Computed values

Task: estimate the DFT-LDA result for RuAl$_2$ (Fm$\bar{3}$m) (on the lattice of PtAl2).
Answer: bulk modulus K 108 GPa

Q: What does HSE give for Li$_7$In (P$\bar{1}$)?
A: The bulk modulus K is 19 GPa.

Task: estimate the SevenNet-l3i5 (machine-learned potential) result for In$_5$Ga$_3$As$_8$ (Pm).
Answer: bulk modulus K 51 GPa

Q: What does r2SCAN+D3(BJ) give for Li (Fm-3m)?
A: The bulk modulus K is 14 GPa.
Measurements on Li (Im-3m) find a bulk modulus of 11.6 GPa (isothermal).

Task: estimate the PET-OMat-S (machine-learned potential) result for LaCoInGaBi (P1).
Answer: bulk modulus K 51 GPa

Task: estimate the r²SCAN result for Mn$_7$Sn (I4/mmm) (remark: not the ground state; doubtful).
Answer: bulk modulus K 66 GPa

Task: estimate the r²SCAN result for Mg5SSe4 (Immm).
Answer: bulk modulus K 69 GPa

Q: What does MACE-MPA-0 (machine-learned potential) give for Co2PdNi3 (P2/m)?
A: The bulk modulus K is 201 GPa.

Task: estimate the MACE-MPA-0 (machine-learned potential) result for Tl$_4$SeS (R$\bar{3}$m).
Answer: bulk modulus K 14 GPa

Task: estimate the PET-OMAD-S (machine-learned potential) result for Au$_3$Cu$_2$ (R$\bar{3}$m) (on the lattice of Pd3Cu2).
Answer: bulk modulus K 292 GPa

Q: What does r²SCAN give for C15 ScIr$_2$?
A: The bulk modulus K is 237 GPa.

Q: What does PET-OMat-S (machine-learned potential) give for Ca$_8$Pd (Fm$\bar{3}$m)?
A: The bulk modulus K is 19 GPa.

Task: estimate the MACE-MPA-0 (machine-learned potential) result for SrCoNiP$_2$ (C2).
Answer: bulk modulus K 73 GPa

Q: What does GGA-PBEsol give for SrCa$_2$Sn$_4$ (Immm)?
A: The bulk modulus K is 38 GPa.

Task: estimate the HISS result for BaPbO$_2$ (P4/mmm).
Answer: bulk modulus K 92 GPa

Task: estimate the GGA-PBEsol result for LiTiIrSn (F$\bar{4}$3m).
Answer: bulk modulus K 158 GPa

Q: What does GGA-PBEsol give for Sr$_3$AsClBr$_2$ (P4/mmm)?
A: The bulk modulus K is 33 GPa.

Task: estimate the r²SCAN result for Fe$_3$Pt$_4$Si (I4/mmm).
Answer: bulk modulus K 218 GPa

Task: estimate the PET-OMat-S (machine-learned potential) result for Ba2Mg4PbSn3 (P-4m2).
Answer: bulk modulus K 35 GPa

Q: What does MACE-MPA-0 (machine-learned potential) give for K$_4$NiPdS$_4$ (C2/m)?
A: The bulk modulus K is 34 GPa.

Task: estimate the BEEF-vdW result for HfTiO4 (Cmmm) (on the lattice of HfGeO4).
Answer: bulk modulus K 247 GPa
Measurements on HfTiO4 (columbite-type (alpha-PbO2), disordered cations, Pbcn) find a bulk modulus of 147 GPa (ceramic, 300 K, high-pressure x-ray diffraction).

Task: estimate the EAM (force field) result for Co$_2$AgCu (Cm).
Answer: bulk modulus K 135 GPa

Q: What does PET-OMat-S (machine-learned potential) give for Nb$_2$Mn (I4/mmm)?
A: The bulk modulus K is 183 GPa.

Q: What does r²SCAN give for SiSn (P6$_3$mc)?
A: The bulk modulus K is 64 GPa.

Q: What does GGA-PBEsol give for Mo3Ga2 (P4/mbm)?
A: The bulk modulus K is 220 GPa.

Q: What does GGA-PBEsol give for Eu$_2$CuH$_6$ (P$\bar{3}$m1)?
A: The bulk modulus K is 73 GPa.

Task: estimate the GGA-PBEsol result for Mo$_4$IrRhNi$_2$ (P4/mmm).
Answer: bulk modulus K 288 GPa

Q: What does MACE-MPA-0 (machine-learned potential) give for MoMnNi$_6$ (P$\bar{6}$m2)?
A: The bulk modulus K is 206 GPa.

Task: estimate the GGA-PBEsol result for Be$_2$Si$_2$P$_3$Sb (C2).
Answer: bulk modulus K 87 GPa

Task: estimate the HISS+SOC result for Ba$_2$Lu$_2$O$_5$ (P4/mmm).
Answer: bulk modulus K 110 GPa

Task: estimate the r²SCAN result for W$_6$AgSe$_8$ (R$\bar{3}$).
Answer: bulk modulus K 53 GPa

Q: What does PET-OMAD-S (machine-learned potential) give for Pd$_2$Ge$_3$ (P6$_3$/mmc)?
A: The bulk modulus K is 117 GPa.